[DFT-LDA] Ge4IrNi2Pd (Pm): cell volume per atom = 14.1 Å^3/atom
[PET-OMat-S (machine-learned potential)] AlGa2N4Y (Pm), ε_biax = -1.6% in the (001) plane: cell volume per atom = 12.7 Å^3/atom
[GGA-PBEsol] AlN4Sc2Y (I-4m2), ε_biax = +0.75% in the (001) plane: cell volume per atom = 11.6 Å^3/atom
[GGA-PBE] Ag6InSn (P4/mmm), ε_biax = +1.5% in the (001) plane: cell volume per atom = 19.3 Å^3/atom
[GGA-PBEsol] CHf4N4Zr (Imm2): cell volume per atom = 11.6 Å^3/atom
[GGA-PBE] C4Si3W (P3m1): cell volume per atom = 11.2 Å^3/atom
[DFT-LDA] Al2CS (R3m), uniaxial strain ε = +2% along [11-20]: cell volume per atom = 15.1 Å^3/atom
[GGA-PBE] Br6CuPbRb2 (P4/mmm), under an applied pressure of 1.5 GPa: cell volume per atom = 33.4 Å^3/atom
[PET-OMAD-S (machine-learned potential)] NbO4W (Cmmm), uniaxial strain ε = +1.6% along [010]: cell volume per atom = 11.4 Å^3/atom
[GGA-PBEsol] sulvanite-type Cu3NbSe4: cell volume per atom = 22.3 Å^3/atom
[DFT-LDA] ε-Ag3Sn, uniaxial strain ε = -0.8% along [001]: cell volume per atom = 17.5 Å^3/atom; vs experiment: unstrained Ag3Sn (Pmmn): volume = 18.49 Å³/atom (diffraction)
[DFT-LDA] K4CdP2 (R-3m), +3% uniaxial strain along [0001]: cell volume per atom = 33.8 Å^3/atom
[PET-OMAD-S (machine-learned potential)] La3ScO6 (R-3): cell volume per atom = 16.2 Å^3/atom
[GGA-PBEsol] AlCuO4Si (I2_12_12_1), under an applied pressure of 3 GPa: cell volume per atom = 10.6 Å^3/atom
[DFT-LDA] Cl2CsI (R-3m): cell volume per atom = 31.2 Å^3/atom; vs experiment: volume = 35.27 Å³/atom (diffraction)
[GGA-PBEsol] Si2TiZr (Pmmm), under an applied pressure of 6 GPa: cell volume per atom = 15.2 Å^3/atom
[GGA-PBEsol] CdCuO2 (P3m1): cell volume per atom = 13.5 Å^3/atom
[GGA-PBE] CdMn2Te3 (P3m1), uniaxial strain ε = +1% along [0001]: cell volume per atom = 25.6 Å^3/atom
[Tersoff (force field)] Ge3Si (P6_3mc), ε_biax = -0.8% in the (0001) plane: cell volume per atom = 21.7 Å^3/atom
[GGA-PBEsol] AgBr3Cu2 (Cmcm): cell volume per atom = 24.9 Å^3/atom
[GGA-PBEsol] Al2GaInSb4 (Cm): cell volume per atom = 30.2 Å^3/atom
[PET-MAD-S 1.6 (machine-learned potential)] Ti4CN (I-4m2), -1% biaxial strain in the (001) plane: cell volume per atom = 12.8 Å^3/atom
[SevenNet-0 (machine-learned potential)] W7Mo (C2/m): cell volume per atom = 16.2 Å^3/atom
[GGA-PBEsol] AlN3Y2 (Immm): cell volume per atom = 12.5 Å^3/atom